Simulation summary

- RbFeP3O9 (R3): PBE+U maximum local spin moment 3.770 μB
- Ga3 In5 P3 Sb5 (Pm, #6), +2.4% equibiaxial strain in (100): r2SCAN computed E<sub>gap</sub> 0.00 eV
- Ga1 O4 V2 (Fd-3m, #227): LDA computed E<sub>gap</sub> 0.00 eV
- S1 Zn1 (P6<sub>3</sub>mc, #186), -1% equibiaxial strain in (0001): PBEsol volume per atom 19.0 A^3/atom; vs expt.: unstrained S1 Zn1 (16-layer polytype, P63mc): volume 19.78 Å³/atom (diffraction)
- Ga2Sb2Se3Te3 (C2/m): LDA computed E<sub>gap</sub> 0.00 eV
- Pt1 Si4 Ti1 (Amm2, #38): LDA average DOS within approximately ±0.2 eV of the Fermi level 0.519 states/eV per atom
- B2 NbRu (Pm-3m, #221): r2SCAN average DOS within approximately ±0.2 eV of the Fermi level 1.515 states/eV per atom, Fermi velocity averaged over the Fermi surface 3.540 10⁵ m/s
- Mn2 Sb1 (P4/nmm, #129): PBE (remark: not the ground state) net magnetization 1.79 Bohr magnetons per atom; vs expt.: saturation moment per atom 0.624 μB (Cu2Sb (C38) type, extrapolated to 0 K, magnetization)
- Co1 Cu1 (P-6m2, #187), +1.6% equibiaxial strain in (10-10): SCAN computed E<sub>gap</sub> 0.00 eV
- In2 O3 (C2/m, #12): HSE06@PBE computed E<sub>gap</sub> 2.19 eV; vs expt.: In2 O3 (cubic bixbyite, Ia-3): band gap 2.7 eV (single crystal, photoemission)
- C2 Ge3 Sn5 (I-4m2, #119): r2SCAN (remark: doubtful: it includes the strain energy of another functional's geometry) ΔE<sub>f</sub> 0.50 eV/atom
- Na2 O2 Pt1 (Immm, #71), -1.2% equibiaxial strain in (001): PET-OMAD-S (machine-learned potential) (remark: without LO-TO splitting) highest Γ-point phonon frequency 570 1/cm